{"compound": "ordered Ta0.5Nb0.5O2", "space_group": "#14", "method": "DFT-PBEsol", "cell volume per atom [Å³/atom]": 12}
{"compound": "Ga2S3", "space_group": "#167", "method": "DFT-PBE", "cell volume per atom [Å³/atom]": 19, "measured": "Ga2S3 (Cc): volume 21.34 Å³/atom (294 K, diffraction)"}
{"compound": "TbP", "space_group": "#139", "method": "DFT-PBE", "cell volume per atom [Å³/atom]": 23, "measured": "TbP (Fm-3m): volume 23.00 Å³/atom (diffraction)"}
{"compound": "LuAu2In", "space_group": "Fm-3m", "system": "-3% biaxial strain in the (001) plane", "method": "SevenNet-l3i5 (machine-learned potential)", "cell volume per atom [Å³/atom]": 21, "measured": "unstrained LuAu2In (Fm-3m): volume 19.84 Å³/atom (diffraction)"}
{"compound": "Co2AgNi", "space_group": "#99", "method": "SevenNet-0 (machine-learned potential)", "cell volume per atom [Å³/atom]": 13}
{"compound": "ordered Ta0.5Nb0.5W2.5Mo0.5", "space_group": "#160", "system": "-1.6% biaxial strain in the (0001) plane", "method": "DFT-PBEsol", "cell volume per atom [Å³/atom]": 16}
{"compound": "cubic SnBaO3", "system": "-1.5% uniaxial strain along [001]", "method": "PET-OMat-S (machine-learned potential)", "cell volume per atom [Å³/atom]": 15, "measured": "unstrained SnBaO3 (Pm-3m): volume 13.87 Å³/atom (diffraction)"}
{"compound": "TaNbV2O10", "space_group": "Pm", "system": "-1% uniaxial strain along [010]", "method": "MACE-MPA-0 (machine-learned potential)", "cell volume per atom [Å³/atom]": 14}
{"compound": "AlCNi3", "space_group": "Pm-3m", "method": "DFT-r2SCAN", "cell volume per atom [Å³/atom]": 10}
{"compound": "WTaCSi", "space_group": "#12", "system": "+1.2% biaxial strain in the (001) plane", "method": "SCAN", "cell volume per atom [Å³/atom]": 13}
{"compound": "Ca2SbTaO6", "space_group": "#87", "system": "at 4 GPa", "method": "r2SCAN+D3(BJ)", "cell volume per atom [Å³/atom]": 13}
{"compound": "WMoN2", "space_group": "Imm2", "system": "+1% uniaxial strain along [100]", "method": "DFT-PBE", "cell volume per atom [Å³/atom]": 10}
{"compound": "CrF3", "space_group": "R-3c", "method": "DFT-PBEsol", "cell volume per atom [Å³/atom]": 12}
{"compound": "rock-salt TiN", "space_group": "Fm-3m", "system": "-1.5% biaxial strain in the (110) plane", "method": "GFN1-xTB (tight binding)", "cell volume per atom [Å³/atom]": 9, "measured": "unstrained TiN (Fm-3m): volume 9.51 Å³/atom (diffraction)"}
{"compound": "Al3Cu3Ag2", "space_group": "#12", "method": "PET-OMat-S (machine-learned potential)", "cell volume per atom [Å³/atom]": 15}
{"compound": "LaYP2", "space_group": "P4/mmm", "method": "DFT (LDA)", "cell volume per atom [Å³/atom]": 24}
{"compound": "beta-Nb2N", "system": "-2.4% biaxial strain in the (0001) plane", "method": "DFT-PBEsol", "cell volume per atom [Å³/atom]": 13}
{"compound": "TeSeO6", "space_group": "#51", "method": "PET-OMat-S (machine-learned potential)", "cell volume per atom [Å³/atom]": 14}
{"compound": "ordered Si0.5Ge0.5", "space_group": "#156", "system": "-0.75% uniaxial strain along [0001]", "method": "SCAN", "cell volume per atom [Å³/atom]": 21}
{"compound": "GeSi3O8", "space_group": "C2", "system": "-2.4% biaxial strain in the (001) plane", "method": "DFT-r2SCAN", "cell volume per atom [Å³/atom]": 14}
{"compound": "ordered GeS0.5Te0.5", "space_group": "#8", "system": "-2% biaxial strain in the (100) plane", "method": "MACE-MPA-0 (machine-learned potential)", "cell volume per atom [Å³/atom]": 25}
{"compound": "PtMnTe2", "space_group": "#164", "method": "DFT-PBE", "cell volume per atom [Å³/atom]": 22}
{"compound": "CuYLaO4", "space_group": "#39", "system": "-2.4% biaxial strain in the (010) plane", "method": "DFT-PBE", "cell volume per atom [Å³/atom]": 13}
{"compound": "RuNiAl2", "space_group": "P4/mmm", "method": "DFT-PBEsol", "cell volume per atom [Å³/atom]": 13}